Calculated properties

Sr2InSi [Amm2, No. 38] / WC / density of states within about 0.2 eV of the Fermi level 0.379 states/eV per atom / mean Fermi velocity 3.596 10⁵ m/s
tin dichloride (SnCl2) [C2/m, No. 12], +2.4% biaxial strain parallel to (100) / rVV10 (remark: without LO-TO splitting) / highest zone-center phonon frequency 225 cm⁻¹
B2NP [P-4m2] / LDA / formation energy -0.47 eV per atom
W3Ta2Mo7 [Immm, No. 71] / GGA-PBEsol / bulk modulus 281 GPa
SnPbSi2O8 [Cmmm] / HSE06 / calculated band gap 2.78 eV
TiMo7 [P4/mmm, No. 123], biaxially strained by -3% in the (001) plane, cell otherwise fixed / r²SCAN / mean distance to the nearest neighbour 2.671 Å / shortest distance from Mo to its first shell of neighbours 2.670 Å / longest distance from Mo to its first shell of neighbours 2.675 Å
2H-tungsten(IV) selenide [P6_3/mmc, No. 194] / LDA (remark: without LO-TO splitting) / highest zone-center phonon frequency 310 cm⁻¹ [observed: highest zone-centre phonon = 310 cm⁻¹ (resonant Raman scattering)]
Ge5Si2C [P3m1, No. 156], [11-20] axis strained uniaxially by -0.75% / SCAN / density of states within about 0.2 eV of the Fermi level 0.065 states/eV per atom
AcScTeO6 [P312, No. 149], [0001] axis strained uniaxially by +1% / HSE06 (remark: without LO-TO splitting) / highest zone-center phonon frequency 717 cm⁻¹
Mg2CdSc6In3 [C2/m, No. 12], +2.4% biaxial strain parallel to (100) / r²SCAN (remark: doubtful: two programs disagree under PBEsol) / shortest distance from Cd to its first shell of neighbours 3.096 Å
ScPtPdZn [I-4m2, No. 119] / optB88-vdW / volume 16.0 Å³ per atom
Ga5NP4 [Imm2, No. 44] / GFN1-xTB (tight binding) / bulk modulus 71 GPa
Ta2W2S7Se [P3m1, No. 156] / rVV10 / density of states within about 0.4 eV of the Fermi level 0.354 states/eV per atom / shear modulus (Hill average) 30.46 GPa / Young's modulus (Hill average) 77.46 GPa / elastic constant C11 196.2 GPa / elastic constant C12 58.26 GPa / elastic constant C13 11.16 GPa
Sr2MnSnO6 [I4/m, No. 87], -2.4% biaxial strain parallel to (001) / PBEsol+SOC / net magnetic moment 0.30 μB per atom
ZrWAg [P4/nmm] / HSE06 / formation energy 0.01 eV per atom
TiHfSi2 [Pmc2_1, No. 26] / r²SCAN / formation energy -0.81 eV per atom
zinc indium selenide (ZnIn2Se4) [Fd-3m, No. 227] / LDA / density of states within about 0.4 eV of the Fermi level 0.282 states/eV per atom
B3 aluminum monophosphide, [110] axis strained uniaxially by +2% / GFN1-xTB (tight binding) / volume 21.7 Å³ per atom
Sc2InGaN4 [P3m1, No. 156] / GW (G₀W₀@r²SCAN) / calculated band gap 2.48 eV
BeHgMg2Se4 [R3m, No. 160] / GGA-PBEsol / volume 24.3 Å³ per atom
Pb3SnSe2S2 [C2/m] / HISS (remark: doubtful) / mean electron effective mass 0.15 electron masses
Y2Co4AlGa3 [Amm2, No. 38] / HSE06 / calculated band gap 0.00 eV
CaCuO2 [P4/mmm, No. 123], +2% biaxial strain parallel to (100) / HSE06 / density of states within about 0.2 eV of the Fermi level 0.140 states/eV per atom / energy relative to the unstrained cell 5.509 meV/atom / mean in-plane stress, positive in tension 3.650 GPa
C40 VSi2 [P6422] / HSE06 / volume 12.4 Å³ per atom [observed: volume = 12.82 Å³/atom (diffraction)]